Q: What does r²SCAN give for orthorhombic Cr₄C₃ [Cmmm, orthorhombic]?
A: The B0 is 196 GPa.

Q: What does r2SCAN+rVV10 give for rhombohedral Ga₅Se₇ [R3̄, rhombohedral]?
A: The B0 is 37 GPa.

Task: estimate the r2SCAN+rVV10 result for RbCuSe [Cmcm].
Answer: B0 19 GPa

Task: estimate the r²SCAN result for monoclinic Ni₃W₇O₂₀ [C2/m, monoclinic].
Answer: B0 247 GPa

Task: estimate the r²SCAN result for cubic PaCo₂Al [Fm3̄m, cubic].
Answer: B0 144 GPa

Q: What does r2SCAN+U+rVV10 give for cubic Ba₄Fe₆O₁₂Se [I4̄3m, cubic]?
A: The B0 is 68 GPa.

Task: estimate the r²SCAN result for α-SnS [Pnma].
Answer: B0 25 GPa
As measured, SnS (Pnma) has a bulk modulus of 36.6 GPa (synchrotron powder XRD under pressure).

Q: What does r²SCAN give for monoclinic LuV₃₁C₃₁H [Cm, monoclinic]?
A: The B0 is 296 GPa.

Q: What does r²SCAN give for tetragonal Nb₈Si₁₁As₅ [P4mm, tetragonal]?
A: The B0 is 165 GPa.

Q: What does r2SCAN+rVV10 give for rhombohedral Rh₄Ge₃Sb₆Se₃ [R3̄, rhombohedral]?
A: The B0 is 95 GPa.

Q: What does r2SCAN+rVV10 give for tetragonal NbO(AsO₄) [P4/n, tetragonal]?
A: The B0 is 67 GPa.

Task: estimate the r²SCAN result for DyRhIn [P-62m].
Answer: B0 109 GPa

Task: estimate the r²SCAN result for trigonal Rb₄V₂O₇ [P3̄m1, trigonal].
Answer: B0 24 GPa

Task: estimate the PBEsol result for rhombohedral CsHf₈Zr₄N₁₆ [R3̄m, rhombohedral].
Answer: B0 72 GPa

Q: What does r2SCAN+rVV10 give for cubic RbMoO₃ [Pm3̄m, cubic]?
A: The B0 is 208 GPa.

Task: estimate the r2SCAN+rVV10 result for triclinic SnP₂O₇ (stannic pyrophosphate) [P1̄, triclinic].
Answer: B0 45 GPa

Task: estimate the r²SCAN result for RbNa2VO4 [I-42m].
Answer: B0 47 GPa

Task: estimate the r2SCAN+rVV10 result for triclinic Pb₂MgZn₇Sn₂O₈ [P1, triclinic].
Answer: B0 76 GPa

Q: What does r²SCAN give for tetragonal Ba₂SrGe₂O₇ [I4/mmm, tetragonal]?
A: The B0 is 125 GPa.

Q: What does r²SCAN give for rhombohedral YTi₃₀C₃₁ [R3̄, rhombohedral]?
A: The B0 is 256 GPa.

Q: What does r2SCAN+rVV10 give for MgZnO2 [Pmmn]?
A: The B0 is 183 GPa.

Q: What does r²SCAN give for RbZr4O2N3 [P-3m1]?
A: The B0 is 175 GPa.

Q: What does r²SCAN give for tetragonal NaAg₃Bi₃AuCr₁₆O₅₆ [I4, tetragonal]?
A: The B0 is 34 GPa.

Task: estimate the r²SCAN result for monoclinic GeNb₅WSeS₆ [Pm, monoclinic].
Answer: B0 91 GPa

Q: What does r²SCAN give for trigonal Ti₃Te₂O₁₂ [P3̄1c, trigonal]?
A: The B0 is 114 GPa.

Task: estimate the r2SCAN+rVV10 result for cinnabar (mercuric sulfide).
Answer: B0 25 GPa
Measurements on HgS (P3221) find a bulk modulus of 19.4 GPa (α (cinnabar), 298 K).

Q: What does r²SCAN give for hexagonal LiIrAsP [P6₃mc, hexagonal]?
A: The B0 is 132 GPa.

Q: What does r2SCAN+rVV10 give for rhombohedral Ag₄Sn₇Se₁₆ [R3̄m, rhombohedral]?
A: The B0 is 38 GPa.

Q: What does r²SCAN give for orthorhombic La₁₇ScZn₁₇GeSi₁₈ [Pmm2, orthorhombic]?
A: The B0 is 82 GPa.

Task: estimate the r²SCAN result for CdZn3SeS3 [Cm].
Answer: B0 70 GPa

Q: What does r²SCAN give for Mo3Ni3C [Fd-3m]?
A: The B0 is 283 GPa.

Q: What does PBEsol give for monoclinic La₂Zr₄Ti₂N₉ [C2/m, monoclinic]?
A: The B0 is 195 GPa.